First-principles data

Compound & Symmetry & Case & Theory & Cell volume per atom [Å3/atom] & expt. \\
\hline
BaCo$_2$Ge & #194 & - & hybrid DFT (HSE06) & 23.2 & - \\
B19 WIr & - & - & vdW-DF3-opt1 & 14.9 & volume = 14.78 Å³/atom (diffraction) \\
La2Pd4Al3Si & P-4m2 & +0.8% biaxial strain in the (100) plane & r2SCAN+SOC & 19.5 & - \\
CaCu$_2$Ga & #166 & - & optB86b-vdW & 18.7 & - \\
Mn$_2$ZrCSi & #63 & spin polarization neglected & DFT (PBEsol) & 12.1 & - \\
BaPbSn2O6 & Amm2 & -1% biaxial strain in the (001) plane & PET-OMat-S (machine-learned potential) & 14.4 & - \\
rock-salt cadmium monoxide & - & uniaxial strain ε = -1.5% along [001] & DFT (r2SCAN) & 13.0 & unstrained CdO (Fm-3m): volume = 12.94 Å³/atom (diffraction) \\
Ba$_2$WO$_5$ & #62 & (001) in-plane biaxial strain of +0.5% & DFT (PBEsol) & 15.1 & - \\
Zr2SiC & P63/mmc & - & PET-OMAD-S (machine-learned potential) & 15.8 & - \\
Na2Cu3O4 & Immm & - & MACE-MPA-0 (machine-learned potential) & 11.5 & - \\
NaCl-type yttrium monoselenide & - & - & LAK & 24.8 & volume = 23.76 Å³/atom (diffraction) \\
Ta$_5$W$_3$ & #123 & uniaxial strain ε = -0.8% along [001] & DFT (PBEsol) & 16.8 & - \\
Hg$_2$Zn$_3$S$_2$Te$_3$ & #160 & - & DFT (PBEsol) & 26.9 & - \\
MgO (magnesium monoxide) & - & - & rVV10 & 9.6 & volume = 9.34 Å³/atom (diffraction) \\
MgZnSSe & #10 & under 9 GPa & PET-MAD-S 1.6 (machine-learned potential) & 16.6 & - \\
RaSnCl6 & R-3 & - & PET-MAD-S 1.6+D3(BJ) (machine-learned potential) & 26.8 & - \\